Calculated properties

r2SCAN+D3(BJ) gives 1T-TiS2 a V/N of 19.0 Å^3/atom. When it is measured, the volume is 18.96 Å³/atom (diffraction).
r²SCAN predicts that Tl3AgTe2 (010) (space group P2_1/c) (d_slab = 11.1 Å) has an E_vac − E_VBM of 4.72 eV.
r²SCAN predicts that the point defect S_O (site 3 of 4) in W2InCuO8 (space group P2) (site fraction 1/16) has a cell parameter a of 4.923 Å, a b lattice parameter of 5.980 Å, a unit-cell edge length c of 5.070 Å, an average nearest-neighbor distance at the doped site of 2.192 Å and a ΔV/V (per-atom volumes) of 6.971 %.
GGA-PBEsol predicts that the neutral point defect V_Se (next to 2 Hf and 1 Sn) in a sheet of Sn2HfS2Se4 (27-atom simulation cell) has a CBM depth below vacuum of 5.34 eV.
HSE gives the point defect Ni_Cu in Ga2CuAuO4 (space group P-6m2) (site fraction 1/4) a computed maximum bandgap in the neighbourhood of the Fermi energy of 1.410 eV, a computed occupied-unoccupied gap of 1.410 eV, a total magnetic moment per cell of 1 μ_B and a highest spin magnetic moment among all atomic sites of 0.742 μ_B.
r²SCAN gives the (001) surface of MnSe2O5 (space group C2/c) (7.6 Å film) a highest spin magnetic moment among all atomic sites of 4.370 μ_B.
HSE gives the point defect Nb_Ta (site 2 of 3) in Mo4Ta3Ti (space group P4/mmm) (site fraction 1/12) an energy of substitution of 0.11 eV.
GGA-PBEsol predicts that AlGeP (space group P3m1) (remark: without LO-TO splitting) has a highest-frequency Γ mode without LO–TO splitting of 432 cm-1.